Calculated properties

Co3Si [P63/mmc]
functional: r2SCAN
lattice parameter a: 4.892 Å
lattice constant c: 3.909 Å
crystal density: 8.399 g/cm^3
mean distance to the closest neighbouring atom: 2.411 Å
shortest Co–neighbor distance in the first coordination shell: 2.410 Å
maximum distance from Co to its first-shell neighbors: 2.449 Å
experiment: a = 4.98, c = 4.07 Å (powder)

Ta2Ba4O9 [P63/m]
functional: r2SCAN
lattice parameter a: 6.099 Å
lattice constant c: 16.53 Å
crystal density: 6.581 g/cm^3
mean distance to the closest neighbouring atom: 2.156 Å
shortest O–neighbor distance in the first coordination shell: 1.897 Å
maximum distance from O to its first-shell neighbors: 2.153 Å
experiment: a = 6.189, c = 16.128 Å (diffraction)

HfO2 [Pca21], -2.25% uniaxial strain along [001]
functional: HSE06
lattice parameter a: 5.268 Å
cell length b: 5.062 Å
lattice constant c: 4.948 Å
crystal density: 10.60 g/cm^3
mean distance to the closest neighbouring atom: 2.059 Å
shortest O–neighbor distance in the first coordination shell: 2.034 Å
experiment: unstrained HfO2 (phase not stated): density 10.2 g/cm³

ZnAuY2 [Fm-3m]
functional: PBEsol
lattice parameter a: 7.075 Å
crystal density: 8.254 g/cm^3
mean distance to the closest neighbouring atom: 3.064 Å

Rh2O3(II)-type Fe2O3 [Pbcn], -0.75% biaxial strain in the (100) plane
functional: r2SCAN
lattice parameter a: 7.522 Å
cell length b: 5.064 Å
lattice constant c: 5.216 Å
crystal density: 5.338 g/cm^3
mean distance to the closest neighbouring atom: 1.969 Å
shortest Fe–neighbor distance in the first coordination shell: 1.969 Å
experiment: unstrained Fe2O3 (trigonal, R-3c): density 5240 kg/m³, or 5.24 g/cm³ (293 K)

PdIn5 [P4/mmm], +0.75% uniaxial strain along [110]
functional: r2SCAN
lattice parameter a: 4.628 Å
lattice constant c: 7.052 Å
crystal density: 7.481 g/cm^3
mean distance to the closest neighbouring atom: 2.831 Å
shortest In–neighbor distance in the first coordination shell: 2.789 Å
maximum distance from In to its first-shell neighbors: 3.288 Å

stannite-type ZnCu2SiTe4
functional: r2SCAN
lattice parameter a: 5.978 Å
lattice constant c: 11.90 Å
crystal density: 5.707 g/cm^3
mean distance to the closest neighbouring atom: 2.570 Å
experiment: a = 5.972 Å (tetragonal), density 5.77 g/cm³ (stannite, 300 K, X-ray)

VGaMn3Se8 [R3m], +0.5% biaxial strain in the (0001) plane
functional: PBEsol
remark: doubtful
lattice parameter a: 7.172 Å
lattice constant c: 16.84 Å
crystal density: 6.090 g/cm^3
mean distance to the closest neighbouring atom: 2.391 Å
shortest Mn–neighbor distance in the first coordination shell: 2.382 Å
maximum distance from Mn to its first-shell neighbors: 2.867 Å